formula; symmetry; case; experimental value; method; result
Ag2MoBr6; R-3; -; -; r²SCAN+rVV10; "a-axis length 6.867 Å; length of lattice vector c 17.83 Å; theoretical density 5.414 g/cm³; mean nearest-neighbour distance 2.623 Å"
Ca2PdAu3In2; P3m1; -1% biaxial strain parallel to (0001); -; r2SCAN; "a-axis length 4.646 Å; length of lattice vector c 9.231 Å; theoretical density 9.692 g/cm³; mean nearest-neighbour distance 2.859 Å; shortest bond length from Pd to its first coordination sphere 2.751 Å; longest Pd–neighbour distance in the first coordination sphere 3.099 Å"
Hf5ZrSn2Ge; Amm2; -1.2% uniaxial strain parallel to [010]; -; r2SCAN; "a-axis length 3.825 Å; cell length b 13.01 Å; length of lattice vector c 7.641 Å; theoretical density 11.30 g/cm³; mean nearest-neighbour distance 2.828 Å; shortest bond length from Zr to its first coordination sphere 2.688 Å"
Sr2Ti2Sb2OF2; I4/mmm; +1% biaxial strain parallel to (001); unstrained Sr2Ti2Sb2OF2 (I4/mmm): a = 4.109 Å; r2SCAN; "a-axis length 4.146 Å; length of lattice vector c 20.85 Å; theoretical density 5.266 g/cm³; mean nearest-neighbour distance 2.439 Å; shortest bond length from F to its first coordination sphere 2.492 Å; longest F–neighbour distance in the first coordination sphere 2.492 Å"